When W₂SSe₃ (P3̄m1, #164) (P3̄m1 atomic arrangement with 20% mixed pairs) is calculated with GFN1-xTB (tight binding), the energy relative to the P3m1 order is 1.617 meV/atom.
When Mg3Zn5O8 (P3m1) (+3% uniaxial strain along [1-100]) is calculated with PBEsol, the lattice constant a is 3.321 Å, the lattice constant c is 20.45 Å, the density is 4.585 g/cm³, the mean distance to the nearest neighbour is 1.979 Å, the shortest distance from Zn to its first shell of neighbours is 1.981 Å and the longest distance from Zn to its first shell of neighbours is 1.998 Å.
We ran PBEsol on Mo₅As₄ (molybdenum arsenide) (I4/m, #87) and found that its lattice constant a is 9.572 Å, its lattice constant c is 3.246 Å, its density is 8.704 g/cm³, its mean distance to the nearest neighbour is 2.512 Å, its shortest distance from Mo to its first shell of neighbours is 2.479 Å and its longest distance from Mo to its first shell of neighbours is 2.795 Å. When Mo5As4 (I4/m) is measured, a = 9.595, c = 3.284 Å (powder, X-ray diffraction).
When Sc2InAlN4 (R-3m) (+2.4% biaxial strain in the (0001) plane) is calculated with PBEsol, the strain normal to the (0001) plane is -1.162 %.
When Na₂PdC₂ (sodium palladium carbide) (P3̄m1, #164) is calculated with LDA, the shear modulus (Hill average) is 23.40 GPa, the Young's modulus (Hill average) is 61.49 GPa, the elastic constant C11 is 52.20 GPa, the elastic constant C12 is 25.22 GPa and the elastic constant C13 is 19.49 GPa.
We ran r²SCAN on Ge₇Si (Amm2, #38) (+6.75% shear, axes [001] and [100]) and found that its energy relative to the unstrained cell is 21.51 meV/atom and its shear stress is 4.434 GPa.
We ran CHGNet 0.3.0 (machine-learned potential) on cubic barium titanate (Pm3̄m, #221) (biaxially strained by +1.5% in the (110) plane) and found that its volume is 13.4 Å³ per atom. Experimentally, unstrained BaTiO3 (Pm-3m) has a volume of 13.61 Å³/atom (diffraction).
We ran LDA on MgHgSeTe (Pmm2, #25) and found that its calculated band gap is 0.36 eV.
We ran PBE on V2CrB2 (P4/mbm) and found that its formation energy is -0.70 eV per atom.
We ran LDA on Sb₂Te₃ (antimony telluride) (R3̄m, #166) and found that its shear modulus (Hill average) is 29.99 GPa, its Young's modulus (Hill average) is 75.42 GPa, its elastic constant C11 is 91.64 GPa, its elastic constant C12 is 25.19 GPa, its elastic constant C13 is 39.50 GPa and its elastic constant C33 is 75.07 GPa. Measurements on it find a shear modulus of 18 GPa (polycrystal, 300 K, resonant ultrasound) and a Young's modulus of 45 GPa (polycrystal, 300 K, resonant ultrasound).
When Ba₃Zr₂SnO₉ (barium zirconium tin oxide) (P3̄m1, #164) is calculated with SevenNet-l3i5 (machine-learned potential), the formation energy is -2.90 eV per atom.
When tetragonal LaOF (P4/nmm) is calculated with PBEsol, the volume is 15.9 Å³ per atom. As measured, LaOF (P4/nmm) has a volume of 16.32 Å³/atom (diffraction).
We ran PBEsol on CrTiNbN₃ (chromium titanium niobium nitride) (P3m1, #156) (biaxially strained by +2% in the (112̄0) plane) and found that its magnetic moment is 0.39 μB per atom.
When intermetallic CrFeCo₃Cu₃ (P4̄m2, #115) is calculated with LDA (remark: doubtful: it includes the strain energy of another functional's geometry), the formation energy is 0.18 eV per atom.
We ran PBEsol on L10 PdZn (-2% uniaxial deformation along [100]) and found that its calculated band gap is 0.00 eV.
When Zn₈SnSiGe₂ (I4/mmm, #139) is calculated with PET-OMat-S (machine-learned potential), the formation energy is 0.10 eV per atom.
We ran LDA on In₃Ga₂Al₂P₇ (indium gallium aluminum phosphide) (R3m, #160) (biaxially strained by -1.2% in the (101̄0) plane) and found that its calculated smallest direct gap is 0.889 eV.
When D022 tantalum trialuminide (I4/mmm, #139) (at 8 GPa) is calculated with PBEsol, the change in volume is -5.044 %.
We ran PBEsol on intermetallic AgIn (C2/m, #12) (biaxially strained by +3% in the (001) plane) and found that its density of states within about 0.2 eV of the Fermi level is 0.341 states/eV per atom, its mean Fermi velocity is 11.79 10⁵ m/s and its mean in-plane stress, positive in tension is 2.353 GPa.
We ran PBE on a sheet of HfTiSe2Te2 (+1.5% uniaxial strain along a shortest lattice vector, other dimensions held) and found that its mean distance to the nearest neighbour is 2.673 Å, its height between the outermost atoms is 3.327 Å, its shortest distance from Hf to its first shell of neighbours is 2.631 Å and its longest distance from Hf to its first shell of neighbours is 2.913 Å.
We ran PBE on wurtzite boron arsenide and found that its electron effective mass is 0.32 electron masses.
When Si₃CGe₂ (Cm, #8) (biaxially strained by -1% in the (010) plane) is calculated with PET-OMat-S (machine-learned potential), the volume is 17.2 Å³ per atom.
We ran r²SCAN on CdAs₂ (cadmium diarsenide) (Pna2₁, #33) (remark: without LO-TO splitting) and found that its highest zone-center phonon is 263 cm⁻¹.
When Li₃Cl₂Br (P6̄m2, #187) is calculated with revPBE+D3(BJ), the volume is 17.3 Å³ per atom.
When CdZn₃S₃Te (P3m1, #156) is calculated with PBEsol (remark: doubtful: the gap is so narrow that the bands may be inverted), the hole mass (harmonic mean over directions) is 0.247 m_e.
When Ba₃ZrHf₂O₉ (barium zirconium hafnium oxide) (P4/mmm, #123) is calculated with r²SCAN, the electron effective mass is 0.54 electron masses.
When SrSnO₃ (strontium stannate) (R3̄, #148) (-2% uniaxial deformation along [0001]) is calculated with PBEsol, the energy relative to the unstrained cell is 2.369 meV/atom and the uniaxial stress, positive in tension is -2.401 GPa.
When Y3TaO7 (Cmcm) is calculated with PBE, the formation energy is -3.47 eV per atom.
We ran PBEsol on TlCl (thallium chloride) (F4̄3m, #216) and found that its calculated smallest direct gap is 3.173 eV. Experiment gives TlCl (CsCl structure, Pm-3m) a smallest direct gap of 3.41 eV (4.2 K, X6+ to X6-).
When TaVO₅ (tantalum vanadium oxide) (Pm, #6) (at 6 GPa) is calculated with PBE, the electron effective mass is 1.24 electron masses.
When spinel germanium nitride is calculated with PET-MAD-S 1.6 (machine-learned potential), the formation energy is -0.08 eV per atom. In the lab, Ge3N4 (phase not stated) shows a formation enthalpy of -61.9 kJ/mol, or -0.0917 eV/atom (298 K).
We ran PET-MAD-S 1.6 (machine-learned potential) on InGa3Al2N6 (P3m1) and found that its volume is 11.7 Å³ per atom.